W2MoN3 (space group P-6m2), -2% biaxial strain in the (0001) plane | DFT-PBEsol | a: 2.787 Å | unit-cell parameter c: 8.709 Å | ρ$_{calc}$: 14.33 g cm⁻³ | average nearest-neighbor distance ⟨d$_{NN}$⟩: 2.146 Å | minimum distance from W to its nearest neighbors: 2.125 Å | maximum first-shell bond length around tungsten: 2.167 Å
B2 PdCu | DFT-PBE | a: 3.015 Å | ρ$_{calc}$: 10.30 g cm⁻³ | average nearest-neighbor distance ⟨d$_{NN}$⟩: 2.611 Å; vs experimental value: a = 2.988 Å
HfGeO4 (space group Cmmm), +0.75% uniaxial strain along [010] | DFT-PBE | a: 6.568 Å | unit cell dimension b: 6.750 Å | unit-cell parameter c: 3.069 Å | ρ$_{calc}$: 7.692 g cm⁻³ | average nearest-neighbor distance ⟨d$_{NN}$⟩: 1.961 Å | minimum distance from Ge to its nearest neighbors: 1.918 Å
RuCoSi4 (space group R-3m) | DFT-PBE | a: 3.753 Å | unit-cell parameter c: 20.73 Å | ρ$_{calc}$: 5.366 g cm⁻³ | average nearest-neighbor distance ⟨d$_{NN}$⟩: 2.331 Å